Simulation summary

Sb8SeS11 [Pm]
functional: MACE-MPA-0+D3(BJ) (machine-learned potential)
bulk modulus: 29 GPa

Hf$_{3}$NbN$_{4}$ [C2/m]
functional: PET-OMAD-S (machine-learned potential)
bulk modulus: 259 GPa

FePd [P6$_{3}$/mmc]
functional: MACE-MPA-0 (machine-learned potential)
bulk modulus: 164 GPa

TlSe-type TlInTe$_{2}$
functional: PET-OMat-S (machine-learned potential)
bulk modulus: 18 GPa
experiment: bulk modulus 19.4 GPa (tetragonal TlSe-type (B37), powder, high-pressure synchrotron XRD)

In$_{3}$GaSe$_{4}$ [Cm]
functional: MACE-MPA-0+D3(BJ) (machine-learned potential)
bulk modulus: 28 GPa

W$_{3}$Ge$_{2}$Si$_{4}$ [I4/mmm]
functional: PET-OMat-S (machine-learned potential)
bulk modulus: 197 GPa

InGaS3 [R32]
functional: LDA
bulk modulus: 93 GPa

ThHfPd$_{6}$ [P6$_{3}$/mmc]
functional: MACE-MPA-0 (machine-learned potential)
bulk modulus: 165 GPa

zinc-blende CdTe [F-43m]
functional: LDA
bulk modulus: 46 GPa
experiment: bulk modulus 42 GPa (zincblende)

HfTiV$_{2}$O$_{8}$ [P1]
functional: PET-OMat-S (machine-learned potential)
bulk modulus: 187 GPa

Mg2Cd3HgTe6 [C2]
functional: PET-MAD-S 1.6+D3(BJ) (machine-learned potential)
bulk modulus: 39 GPa

HfSnSiGeO$_{8}$ [I-4m2]
functional: PBEsol
bulk modulus: 211 GPa

In$_{4}$GaP$_{3}$As$_{2}$ [R3m]
functional: MACE-MPA-0 (machine-learned potential)
bulk modulus: 60 GPa

C [Fd-3m]
functional: PBE
bulk modulus: 432 GPa
experiment: bulk modulus 443 GPa (diamond)

HfZr3Si4S4 [I4mm]
functional: PBE
bulk modulus: 126 GPa

HgZn3TeSe3 [Cm]
functional: Stillinger-Weber (force field)
bulk modulus: 66 GPa

Ga5N2PSb2 [Cm]
functional: SevenNet-l3i5 (machine-learned potential)
bulk modulus: 56 GPa

Sc$_{3}$AlN$_{4}$ [C2/m]
functional: PBE
bulk modulus: 205 GPa

CoNi$_{2}$Si$_{4}$Ge$_{2}$ [Imm2]
functional: MACE-MPA-0 (machine-learned potential)
bulk modulus: 148 GPa

Y$_{4}$CaCdSe$_{8}$ [F-43m]
functional: PBEsol
bulk modulus: 54 GPa

In$_{2}$TeSe [P6$_{3}$mc]
functional: SevenNet-l3i5+D3(BJ) (machine-learned potential)
bulk modulus: 28 GPa

InGa2Al3P6 [Cm]
functional: PET-OMat-S+D3(BJ) (machine-learned potential)
bulk modulus: 81 GPa

Sc$_{4}$AlGaN$_{6}$ [Cmmm]
functional: PET-OMat-S (machine-learned potential)
bulk modulus: 194 GPa

Sr$_{2}$Ca$_{2}$SiGe [Pmn2$_{1}$]
functional: PET-MAD-S 1.6 (machine-learned potential)
bulk modulus: 36 GPa